Calculated properties

Formula  Symmetry  Method  Volume [Å³/atom]  experimental value
rhombohedral Mg23OsMo8O48  R3  DFT-HSE06  10  -
Au2SiS3  Fmmm  r2SCAN+rVV10  28  -
monoclinic SrLa2Cu2ZnTe3Se3  Cm  r2SCAN+rVV10  29  -
orthorhombic PbO  Pbcm  DFT-HSE06  22  volume 19.08 Å³/atom (diffraction)
tetragonal Zn5NiS5  I-4  DFT-HSE06  18  -
monoclinic TaNiPd4Au4  C2/m  DFT-r2SCAN  16  -
cubic V3(PO4)2  P4332  r2SCAN+U  10  -
hexagonal Mg32TeSe25S6  P-6m2  DFT-r2SCAN  20  -
rhombohedral Y2Te2Se  R-3m  optB86b-vdW  31  -
monoclinic CaLa3Al6Th2O18  C2  DFT-r2SCAN  11  -
tetragonal Nb2O5  I4mm  DFT-r2SCAN  14  Nb2O5 (C2/c): volume 11.91 Å³/atom (diffraction)
rhombohedral PdSi9  R-3m  DFT-r2SCAN  20  -
Rh3In5GaTe  Fmm2  DFT-r2SCAN  20  -
Ta2Pd3Te5  Pnma  rev-vdW-DF2  24  -
orthorhombic BaCu2O4  Pnma  DFT-r2SCAN  16  -
Ni3Ge2  Cmcm  DFT-r2SCAN  12  -
famatinite Cu3SbS4  -  r2SCAN+rVV10  19  volume 19.49 Å³/atom (diffraction)
triclinic CuUO2Cl4  P-1  DFT-r2SCAN  23  -
orthorhombic CaBe2As2  Pnma  r2SCAN+rVV10  17  -
monoclinic CuCo4Pd2Te12  Cm  r2SCAN+rVV10  22  -
monoclinic HgZn4BeTe6  Cm  r2SCAN+rVV10  28  -
orthorhombic CoZn2Ga  Cmmm  DFT-r2SCAN  16  -
tetragonal NH4Rb4Mn2Cl9  I-4m2  r2SCAN+rVV10  24  -
cubic La3Pd3Bi4  I-43d  r2SCAN+rVV10  26  -